[r2SCAN meta-GGA] Mn₂BaSb₂ (space group No. 139): volume = 28.2 Å³/atom
[HSE06+D3] LaAgSb2 (space group P4/nmm): volume = 24.8 Å³/atom
[HSEsol] TiS₃ (space group No. 11): volume = 18.3 Å³/atom [expt.: volume 18.12 Å³/atom (293 K, diffraction)]
[RPBE] L12 In₃Yb: formation energy = -0.32 eV/atom
[r2SCAN+rVV10] CdCl2-type CoCl₂ (space group No. 166): cohesive energy = 3.61 eV per atom [expt.: cohesive energy 3.42 eV per atom (heats of formation)]
[AM05] Heusler Pd2HfAl (space group Fm-3m): volume = 16.0 Å³/atom
[revPBE+D3] Cr₂Sr₃O₈ (space group No. 166): magnetic moment = 0.15 μB/atom [expt.: Cr2Sr3O8 (monoclinic, orbitally ordered, C2/c): saturation moment per atom 0.1515 μB (single crystal, in a saturating field, 1.5 K, pulsed high-field magnetisation)]
[BEEF-vdW] magnetite (Fe₃O₄) (space group No. 227): lattice constant a = 8.451 Å [expt.: a = 8.39 Å (spinel, 298 K)]
[revPBE] diamond-cubic Ge (space group Fd-3m): bulk modulus = 56 GPa [expt.: bulk modulus 75 GPa (4-coordinated)]
[rev-vdW-DF2] L21 GaTiCo₂: lattice constant a = 5.795 Å [expt.: a = 5.85 Å]
[rVV10] MnBi₂Te₄ (space group No. 166) (remark: in its own antiferromagnetic order): magnetic moment = 0.00 μB/atom
[DFT (PBE)] cyanospinel K₂HgC₄N₄: isotropic shear modulus = 3.36 GPa, isotropic Young's modulus = 9.37 GPa, isotropic Poisson's ratio = 0.395, elastic constant C11 = 20.6 GPa, elastic constant C12 = 12.1 GPa, elastic constant C13 = 12.1 GPa
[BLYP] wurtzite BeO (remark: of the electrons alone, at long wavelengths): refractive index = 1.74, birefringence = 0.0169 [expt.: refractive index 1.719 (bromellite (wurtzite type), at 589 nm), size of the birefringence 0.015 (bromellite, at 589 nm)]
[AM05] C15 V₂Hf (space group No. 227): spin moment of V = 0.00 μB
[r2SCAN0] Pb₅P₃O₁₂Cl (space group No. 176): volume = 15.1 Å³/atom [expt.: volume 15.14 Å³/atom (diffraction)]
[rev-vdW-DF2] cubic Hf₃N₄: formation energy = -1.76 eV/atom
[HSE06 hybrid DFT] SeO₂ (space group No. 135): lattice constant a = 8.605 Å, lattice constant c = 5.081 Å [expt.: a = 8.353, c = 5.051 Å (tetragonal)]
[vdW-DF3-opt2] rock-salt EuSe (space group Fm-3m): magnetic moment = 3.48 μB/atom [expt.: saturation moment per atom 3.35 μB (NaCl type, 0 K, ferromagnetic state in applied field)]
[revTPSS] Mg₂Si (space group No. 225) (remark: without LO-TO splitting): highest zone-center phonon = 281 cm-1 [expt.: highest zone-centre phonon 267 cm⁻¹ (at 300 K)]
[r2SCANh] EuIn2As2 (space group P63/mmc): computed band gap = 0.14 eV [expt.: EuIn2As2 (P63/mmc): band gap 0.1 eV (doped, infrared interband onset)]
[revPBE] MnP-type NiSi (space group Pnma): bulk modulus = 160 GPa [expt.: bulk modulus 165 GPa (powder, 300 K, synchrotron X-ray diffraction in a diamond anvil cell)]
[DFT-LDA] ThSi2-type BaGe₂: lattice constant a = 4.668 Å, lattice constant c = 14.444 Å [expt.: a = 4.755, c = 14.73 Å (alpha-ThSi2 type, high-pressure phase, X-ray diffraction)]
[MS2] rock-salt LiBr (space group Fm-3m): TO phonon at Γ = 153 cm⁻¹ [expt.: zone-centre TO phonon 170.9 cm⁻¹ (300 K)]
[PBE+D3] SmScO3 (space group Pnma): elastic constant C33 = 282 GPa, elastic constant C44 = 84.2 GPa, elastic constant C66 = 103 GPa